rhombohedral SnMgAs₂ (11-20) (space group #160), 6.4 Å thin film
functional: DFT (PBE)
remark: doubtful: the gap is so narrow that the bands may be crossed or inverted
computed band gap: 0.08 eV

monoclinic ReMoS₄ (space group #8), 2D form, layer count 1
functional: DFT (LDA)
work function: 4.77 eV

face-centered cubic Ti (110), 8.6 Å thin film
functional: SevenNet-l3i5 (machine-learned potential)
surface energy: 1.31 J/m²
observed: Ti (P63/mmc): mean surface energy 1.7 J/m²

rhombohedral CrCl₃ (space group #148), 2D form, layer count 1
functional: DFT (r2SCAN)
remark: doubtful
electron effective mass: 3.26 electron masses

C54 TiGe₂ (100) (space group #70), 5.1 Å thin film
functional: DFT (PBE)
density of states within about 0.2 eV of the Fermi level: 0.503 states/eV per atom

cubic PtK₂Br₆ (111) (space group #225), 18.3 Å thin film
functional: DFT (r2SCAN)
ionization energy: 6.52 eV

orthorhombic WTi (100) (space group #65), 7.8 Å thin film
functional: DFT (PBEsol)
work function: 3.86 eV

TaC, (110) film, about 8 Å thick, with W for the outermost Ta
functional: rSCAN
work function: 4.80 eV

tetragonal Sn₂Co (101) (space group #140), 8.2 Å thin film
functional: DFT (PBE)
work function: 4.27 eV

In3Al2PAs4 (space group Cm), (010) surface, 8.4 Å film
functional: DFT (PBE)
computed smallest direct gap: 1.268 eV

orthorhombic ordered Sn₀.₅Ge₀.₅Se (space group #26), 2D form, thickness of 3 layers
functional: DFT (r2SCAN)
remark: doubtful
ionization energy: 5.08 eV

Hf2SiGeO8 (space group P-1)
functional: SevenNet-0 (machine-learned potential)
volume: 10.7 Å³ per atom

rhombohedral BiSbSTe₂ (space group #160), 2D form, thickness of 2 layers
functional: r²SCAN+D3(BJ)
remark: doubtful
ionization energy: 4.41 eV

ZnMg₂Cl₆, Se_Cl defect (next to 1 Mg and 2 Zn) in a sheet, sublattice concentration 1/18
functional: DFT (LDA)
remark: doubtful
ionization energy: 7.24 eV

Al2PAs (space group R3m), (11-20) surface, 5.9 Å film
functional: DFT (PBEsol)
electron affinity: 5.21 eV

rhombohedral SiC (11-20) (space group #160), 6.2 Å thin film
functional: DFT (LDA)
computed band gap: 0.00 eV
observed: bulk SiC (4H, P63mc): band gap 3.26 eV (300 K)

orthorhombic Sb₂Se₃ (space group #62), 2D form, thickness of 3 layers
functional: r²SCAN+D3(BJ)
ionization energy: 5.13 eV
observed: Sb2Se3 (orthorhombic, Pbnm setting, Pnma): ionisation energy 5.13 eV ((100) face, XPS valence band edge and secondary electron cut-off)

monoclinic PdCo (001) (space group #12), 17.5 Å thin film
functional: DFT (r2SCAN)
remark: doubtful: it includes the strain energy of another functional's geometry
surface energy: 1.71 J/m²

Ge-I (111), H-terminated 16.3 Å slab
functional: DFT (LDA)
distance between the film's outermost nuclei other than H: 13.71 Å
shortest distance between two atoms other than H: 2.426 Å

orthorhombic AlCu₂Ti₃ (space group #59)
functional: DFT (LDA)
volume: 14.1 Å³ per atom

Hg3Zn3Te5Se (space group P31m)
functional: DFT (PBEsol)
energy of mixing from HgZnSe2 and HgZnTe2 in the P3m1 structure: 9.538 meV/atom

cubic SnSrO₃ (space group #221)
functional: DFT (LDA)
longitudinal speed of sound in a polycrystal: 6.904 km/s
transverse speed of sound in a polycrystal: 3.932 km/s
elastic Debye temperature: 551.2 K

orthorhombic ZnMg₅O₆ (010) (space group #65), 6.3 Å thin film
functional: hybrid DFT (HSE06)
ionization energy: 5.47 eV

monoclinic WSeS (space group #12)
functional: r²SCAN+D3(BJ)
volume: 19.3 Å³ per atom